- ordered Ge₀.₅Si₀.₅C [R3m]: PET-OMAD-S (machine-learned potential) direction-averaged lattice contribution to the thermal conductivity at 300 K 176.9 W/mK, lattice thermal conductivity κ⊥ (normal to c) at 300 K 204.1 W/mK, κL,c(300 K) 122.4 W/mK, average lattice thermal conductivity of the isotopically pure crystal at 300 K 237.4 W/mK
- Cd₂ZnSe₃ [Cmc2₁]: PET-OMat-S (machine-learned potential) direction-averaged lattice contribution to the thermal conductivity at 300 K 4.185 W/mK, average lattice thermal conductivity of the isotopically pure crystal at 300 K 4.248 W/mK [measured: Cd2ZnSe3 (alloy, P63mc): thermal conductivity = 2.449 W/(m K) (295 K, photopyroelectric diffusivity and effusivity)]
- Cd₂SnO₄ [Pbam], uniaxial strain ∥ [001]: +1.5%: PET-MAD-S 1.6+D3(BJ) (machine-learned potential) direction-averaged lattice contribution to the thermal conductivity at 300 K 6.915 W/mK, average lattice thermal conductivity of the isotopically pure crystal at 300 K 6.996 W/mK
- NaMgSb [P4/nmm]: r²SCAN direction-averaged lattice contribution to the thermal conductivity at 300 K 2.370 W/mK, lattice thermal conductivity κ⊥ (normal to c) at 300 K 2.868 W/mK, κL,c(300 K) 1.375 W/mK, average lattice thermal conductivity of the isotopically pure crystal at 300 K 2.434 W/mK
- Cs₂ZnF₄ [I4/mmm]: r²SCAN direction-averaged lattice contribution to the thermal conductivity at 300 K 1.913 W/mK, lattice thermal conductivity κ⊥ (normal to c) at 300 K 2.328 W/mK, κL,c(300 K) 1.081 W/mK, average lattice thermal conductivity of the isotopically pure crystal at 300 K 1.914 W/mK
- Mg₈Te₇O [P3m1]: PET-MAD-S 1.6 (machine-learned potential) direction-averaged lattice contribution to the thermal conductivity at 300 K 4.068 W/mK, lattice thermal conductivity κ⊥ (normal to c) at 300 K 4.055 W/mK, κL,c(300 K) 4.093 W/mK, average lattice thermal conductivity of the isotopically pure crystal at 300 K 4.185 W/mK
- K2NiF4-type Rb₂ZnF₄ [I4/mmm]: PET-MAD-S 1.6 (machine-learned potential) direction-averaged lattice contribution to the thermal conductivity at 300 K 2.090 W/mK, lattice thermal conductivity κ⊥ (normal to c) at 300 K 2.403 W/mK, κL,c(300 K) 1.462 W/mK, average lattice thermal conductivity of the isotopically pure crystal at 300 K 2.094 W/mK
- TiSiC₂ [P6₃mc], at p = 5 GPa: PET-OMAD-S+D3(BJ) (machine-learned potential) direction-averaged lattice contribution to the thermal conductivity at 300 K 50.46 W/mK, lattice thermal conductivity κ⊥ (normal to c) at 300 K 64.75 W/mK, κL,c(300 K) 21.87 W/mK, average lattice thermal conductivity of the isotopically pure crystal at 300 K 52.82 W/mK
- ordered Mg₀.₇₅Zn₀.₂₅O [Pmm2], at p = 4 GPa: r²SCAN direction-averaged lattice contribution to the thermal conductivity at 300 K 33.30 W/mK, average lattice thermal conductivity of the isotopically pure crystal at 300 K 34.66 W/mK
- ordered In₀.₇₅Ga₀.₂₅N [P4̄m2]: PET-OMat-S (machine-learned potential) direction-averaged lattice contribution to the thermal conductivity at 300 K 58.42 W/mK, lattice thermal conductivity κ⊥ (normal to c) at 300 K 62.78 W/mK, κL,c(300 K) 49.71 W/mK, average lattice thermal conductivity of the isotopically pure crystal at 300 K 60.12 W/mK
- ordered AlAs₀.₇₅Sb₀.₂₅ [Pmm2], (001) in-plane biaxial strain of +1%: PET-OMAD-S (machine-learned potential) direction-averaged lattice contribution to the thermal conductivity at 300 K 34.35 W/mK, average lattice thermal conductivity of the isotopically pure crystal at 300 K 34.68 W/mK
- GaAl₅P₆ [P4̄m2], at p = 3 GPa: r²SCAN direction-averaged lattice contribution to the thermal conductivity at 300 K 54.72 W/mK, lattice thermal conductivity κ⊥ (normal to c) at 300 K 62.54 W/mK, κL,c(300 K) 39.08 W/mK, average lattice thermal conductivity of the isotopically pure crystal at 300 K 55.45 W/mK